Simulation summary

tetragonal Sc$_2$MnCdC [P4/mmm], with the lattice vectors of Sc$_2$MnAuC by HSE -> total magnetic moment per atom 0.66 μ_B/atom
hexagonal InPbSb [P6$_3$mc], biaxial ε$_∥$ = -1.5%, (0001) plane by PET-OMAD-S (machine-learned potential) -> volume per atom 30.2 A^3/atom
GaAlNBi [P3m1], on the lattice of GaAlNSb by HSE -> computed band-gap energy 0.00 eV
trigonal ZnTiF$_6$ [P-31c] by DFT-LDA -> bulk modulus B 79 GPa
trigonal BaHfAs$_2$O$_8$ [P-3m1], with the lattice vectors of BaHfV$_2$O$_8$ by GGA-PBEsol -> elastic constant C$_{33}$ 88.43 GPa, elastic constant C$_{44}$ 33.62 GPa, ν (Hill average) 0.264, polycrystalline longitudinal sound velocity 4.710 km s⁻¹, transverse sound velocity v$_t$ of the polycrystalline aggregate 2.667 km s⁻¹, θ$_D$^el 348.2 K
orthorhombic Ni$_3$Sb$_2$ [Ibam], biaxial ε$_∥$ = +1%, (001) plane by r²SCAN -> volume per atom 15.9 A^3/atom
tetragonal Cs$_4$KCuO$_2$Te [P4/mmm] by GGA-PBEsol -> volume per atom 34.9 A^3/atom
trigonal WSSe [P3m1], P3m1 site ordering, fraction of unlike pairs = 33% by HSE06+D3 -> computed band-gap energy 1.17 eV; vs measured: WSSe (R3m): optical gap 1.84 eV (film, 1 layer, photoluminescence band centre)
triclinic Ag$_3$Te$_6$BrCl$_2$ [P1], P = 3 GPa by HSE (remark: doubtful: the average over energy may be far from the value at the Fermi level itself, and can even change the other way) -> average DOS within approximately ±0.4 eV of the Fermi level 0.167 states/eV per atom
chalcopyrite AgInSe$_2$, uniaxial strain ε = +2.4% along [001] by evGW0@r²SCAN -> absorption edge at α = 10 μm⁻¹ 2.096 eV, reflectance at 589 nm 25.31 %, refractive index n (λ = 589 nm) 2.939, extinction coefficient k at 589 nm 0.473, refractive index n (λ = 193 nm) 2.408, extinction coefficient k at 193 nm 1.639; vs measured: unstrained AgInSe2 (chalcopyrite, I-42d): refractive index 2.62 (at 10600 nm)
KCoO2 [R-3m] by GGA-PBEsol -> electron effective mass 1.26 m0
monoclinic In$_2$Ti$_2$O$_7$ [C2/m] by SevenNet-l3i5 (machine-learned potential) -> formation energy per atom -2.37 eV per atom